DFT results

Formula; Symmetry; System; Functional; Remark; Maximum zone-center phonon frequency (no LO-TO splitting) [1/cm]; expt.
Pb₅S₂Se₂Te; R3m, rhombohedral; -; DFT (r2SCAN); without LO-TO splitting; 221; -
InGa2NAs2; Cm; -; DFT (PBEsol); without LO-TO splitting; 553; -
Ta₆O; C2/m, monoclinic; (001) biaxial strain, ε = -2.4%; DFT (r2SCAN); without LO-TO splitting; 654; -
HP1-silicon disulfide; -; +0.8% uniaxial deformation along [010]; HSE06+D3; without LO-TO splitting; 616; unstrained SiS2 (bulk chain structure of edge-sharing tetrahedra, Ibam): highest zone-centre phonon = 630 cm⁻¹ (Raman)
xenon; P6₃/mmc, hexagonal; under 4.5 GPa; vdW-DF3-opt1; without LO-TO splitting; 104; -
PdTi₂Si₂; Immm, orthorhombic; -; hybrid DFT (HSE06); without LO-TO splitting; 507; -
CdMg₂Pd₉; P-3m1, trigonal; -; DFT (r2SCAN); without LO-TO splitting; 251; -
TiCu₂As₂; P-3m1, trigonal; -; DFT (PBEsol); without LO-TO splitting; 237; -
Sn5CdSe6; C2/m; -; PET-MAD-S 1.6 (machine-learned potential); without LO-TO splitting; 144; -
MgCo; Pm-3m, cubic; -; HISS; "doubtful; without LO-TO splitting"; 243; -
IrCoRu₂Mo₂Si₆; Fmm2, orthorhombic; -; DFT (r2SCAN); without LO-TO splitting; 382; -
γ-gallium(II) selenide; R3m, rhombohedral; +1.6% axial strain along [11-20] at fixed cross-section; PET-MAD-S 1.6+D3(BJ) (machine-learned potential); without LO-TO splitting; 301; unstrained GaSe (γ, R3m): highest zone-centre phonon = 307.4 cm⁻¹ (single crystal, 298 K, A1 mode, Raman scattering)
SnPdSc; F-43m, cubic; -; hybrid DFT (HSE06); without LO-TO splitting; 209; -
GaCdPdBa; R3m, rhombohedral; -; DFT (r2SCAN); without LO-TO splitting; 166; -
monoclinic gallium sesquisulfide; Cc, monoclinic; under 4 GPa; DFT (PBEsol); without LO-TO splitting; 406; Ga2S3 (Cc) at ambient pressure: highest zone-centre phonon = 407 cm⁻¹ (powder, Raman scattering)
silver tetrachloroaurate; C2/c, monoclinic; (001) biaxial strain, ε = -1%; PET-OMAD-S+D3(BJ) (machine-learned potential); without LO-TO splitting; 353; -